| Compound | Symmetry | Case | Theory | Remark | Result | experiment |
|---|---|---|---|---|---|---|
| HfZrO4 | #59 | - | HSE06@PBE | - | computed band gap 6.21 eV | - |
| orthorhombic Ag2SO4 | - | - | r²SCAN | - | volume 13.6 Å³/atom | volume 13.40 Å³/atom (diffraction) |
| hexagonal ReB2 | P63/mmc | (10-10) surface, 5.0 Å film | PET-OMat-S (machine-learned potential) | - | surface energy 2.96 J/m2 | - |
| Cs2NaTaS4 | #70 | - | GGA-PBE | doubtful: it includes the strain energy of another functional's geometry | formation energy -1.26 eV/atom | - |
| SnGe2SeTe2 | P3m1 | - | GGA-PBEsol | - | electron effective mass 0.31 m_e | - |
| Al8P4SbAs3 | #160 | - | GGA-PBEsol | - | density 3.183 g/cm³; mean distance to the nearest neighbour 2.406 Å; lattice constant a 7.968 Å; lattice constant c 19.54 Å; mean distance from As to its 4 nearest neighbours 2.452 Å; mean distance from Sb to its 4 nearest neighbours 2.567 Å | - |
| Sr2SnBiP2 | #99 | - | r²SCAN | - | volume 29.6 Å³/atom | - |
| GaAs(1 1 0) | - | 4.0 Å slab | PBEsol+D3(BJ) | - | electron affinity 3.74 eV | electron affinity 4.05 eV (single crystal, (110) face, cleaved surface) |